Within EAM (force field), Cu [Fm-3m] is found to have a shear modulus (Hill average) of 48.58 GPa, a Young's modulus (Hill average) of 130.5 GPa, an elastic constant C11 of 170.4 GPa, an elastic constant C12 of 123.1 GPa, an elastic constant C44 of 78.28 GPa and a Poisson's ratio (Hill average) of 0.343. Experimentally, it has a shear modulus of 48 GPa (fcc), a Young's modulus of 125 GPa (fcc), a C11 of 168 GPa (fcc, single crystal, 298 K), a C12 of 121.4 GPa (cubic, single crystal, 298 K), a C44 of 75.6 GPa (single crystal, 300 K, ultrasonic pulse-echo) and a Poisson's ratio of 0.35 (fcc, 293 K).

Within MACE-MPA-0 (machine-learned potential), Re3O4 [R-3m] (under 9 GPa pressure) is found to have a volume of 10.1 Å³/atom.

Ga2AlBN4 [Pm] was studied in rSCAN (remark: doubtful), where its hole mass (harmonic mean over directions) equals 0.564 m_e.

Within PET-MAD-S 1.6 (machine-learned potential), Al2GaP3 [Cc] (+3% biaxial strain in the (001) plane) is found to have a volume of 21.4 Å³/atom.

Within PBEsol, BaTiO3 [Amm2] (+1% biaxial strain in the (010) plane) is found to have a lattice constant a of 4.002 Å, a lattice constant b of 5.660 Å, a lattice constant c of 5.762 Å, a density of 5.934 g/cm³, a mean distance to the nearest neighbour of 2.074 Å and a shortest distance from O to its first shell of neighbours of 1.858 Å. Experimentally, BaTiO3 (Amm2) has a = 3.983, b = 5.675, c = 5.695 Å (diffraction, on the paper's own axes). Experimentally, unstrained BaTiO3 (tetragonal, P4mm) has a density of 6000 kg/m³.

Li2CdGeO4 [C2/m] was studied in PBEsol, where its density equals 5.327 g/cm³, its mean distance to the nearest neighbour equals 1.979 Å, its lattice constant a equals 9.856 Å, its lattice constant b equals 2.940 Å, its lattice constant c equals 5.693 Å and its β of the conventional cell equals 96.35 °.

cubic Rb2S was studied in PBEsol, where its volume equals 37.7 Å³/atom. In the lab, it shows a volume of 37.31 Å³/atom (diffraction).

Mg2CdZnO4 [P4/mmm] (biaxial ε∥ = -1%, (110) plane) was studied in LAK, where its calculated band gap equals 1.13 eV.

Ga3Sb2As [P3m1] (ε_biax = +1.5% in the (0001) plane, all other strains zero) was studied in MACE-MPA-0 (machine-learned potential), where its energy relative to the unstrained cell equals 4.640 meV/atom and its mean in-plane stress, positive in tension equals 1.727 GPa.

Within PBE, La4Fe7Si6 [Im-3m] is found to have a volume of 17.4 Å³/atom.

cubic BN (under 4.5 GPa pressure) was studied in r²SCAN, where its mean electronic relative permittivity equals 4.443, its long-wavelength refractive index (mean over directions) equals 2.108 and its birefringence (extraordinary less ordinary index) equals 0.000. Measurements on BN (hexagonal layered (hBN), P63/mmc) at ambient pressure find a size of the birefringence of 0.9 (single crystal, at 250 nm, optically negative, imaging spectroscopic ellipsometry). Measurements on BN (zinc blende, F-43m) at ambient pressure find a refractive index of 2.1 (300 K, infrared). Measurements on BN (zincblende, F-43m) at ambient pressure find an electronic permittivity of 4.5.

Within MACE-MPA-0 (machine-learned potential), YLuTa2O8 [P2] (ε_biax = +3% in the (001) plane, all other strains zero) is found to have an energy relative to the unstrained cell of 16.99 meV/atom and a mean in-plane stress, positive in tension of 7.300 GPa.